Computed values

DD-RSH-CAM predicts that trigonal Mn$_2$CaO$_8$ in P$\bar{3}$m1 has a computed band gap of 4.55 eV.
r2SCAN meta-GGA predicts that tetragonal InAlAgLiS$_4$ in I$\bar{4}$ has a bulk modulus of 52 GPa.
GGA-PBEsol predicts that AgSbTe2 in Amm2 has a transverse speed of sound in a polycrystal of 1.621 km/s and an elastic Debye temperature of 181.9 K. Experiment gives AgSbTe2 (alloy, Fm-3m) a transverse speed of sound of 1.629 km/s (97% dense, ultrasonic pulse-echo).
HSE06 hybrid DFT predicts that monoclinic CuAlSSe in C2/m has a computed band gap of 1.73 eV.